Calculated properties

At the r2SCAN level, trigonal K2GeF6 (remark: without LO-TO splitting) shows a highest Γ-point phonon frequency of 611 cm^-1. In the lab, K2GeF6 (P-3m1) shows a highest zone-centre phonon of 630 cm⁻¹ (powder, Raman).
According to r2SCAN, Ca2Nb3O8 (space group C2/m) (remark: has imaginary modes; without LO-TO splitting) has a highest Γ-point phonon frequency of 704 cm^-1.
At the r2SCAN level, monoclinic TaTi2YO8 (space group C2/m, monoclinic) (remark: has imaginary modes; without LO-TO splitting) shows a highest Γ-point phonon frequency of 844 cm^-1.
According to r2SCAN, AgAuSe (space group Cmcm) (remark: without LO-TO splitting) has a highest Γ-point phonon frequency of 228 cm^-1.
At the r2SCAN level, orthorhombic DyAsSe (space group Pnma, orthorhombic) (remark: without LO-TO splitting) shows a highest Γ-point phonon frequency of 200 cm^-1.
At the r2SCAN level, hexagonal Ga2Mo2C (space group P63/mmc, hexagonal) (remark: without LO-TO splitting) shows a highest Γ-point phonon frequency of 622 cm^-1.
At the r2SCAN level, Ca3Si9B36C (space group R3m) (remark: without LO-TO splitting) shows a highest Γ-point phonon frequency of 1060 cm^-1.
According to r2SCAN, monoclinic Ir3YBa4O12 (space group C2/m, monoclinic) (remark: has imaginary modes; without LO-TO splitting) has a highest Γ-point phonon frequency of 798 cm^-1.
At the r2SCAN level, orthorhombic LiMo2O9As (space group Pmmn, orthorhombic) (remark: without LO-TO splitting) shows a highest Γ-point phonon frequency of 1038 cm^-1.
At the r2SCAN+rVV10 level, CsYCdSe3 (space group Cmcm) (remark: without LO-TO splitting) shows a highest Γ-point phonon frequency of 219 cm^-1.
At the r2SCAN level, tetragonal In2Zn5S8 (space group I-4m2, tetragonal) (remark: without LO-TO splitting) shows a highest Γ-point phonon frequency of 345 cm^-1.
According to r2SCAN+rVV10, rhombohedral ZrNBr (space group R-3m, rhombohedral) (remark: without LO-TO splitting) has a highest Γ-point phonon frequency of 620 cm^-1.
According to r2SCAN, BaSi2 (space group P4332) (remark: without LO-TO splitting) has a highest Γ-point phonon frequency of 351 cm^-1. Measurements on BaSi2 (orthorhombic, Pnma) find a highest zone-centre phonon of 486 cm⁻¹ (film, Raman microscopy).
According to r2SCAN, 6H-perovskite Ir2MgBa3O9 (remark: without LO-TO splitting) has a highest Γ-point phonon frequency of 745 cm^-1.
At the r2SCAN+rVV10 level, ZnIn3AsTe4 (space group P1) (remark: without LO-TO splitting) shows a highest Γ-point phonon frequency of 223 cm^-1.
According to r2SCAN, hexagonal Pb7Cl2F12 (space group P-6, hexagonal) (remark: has imaginary modes; without LO-TO splitting) has a highest Γ-point phonon frequency of 355 cm^-1.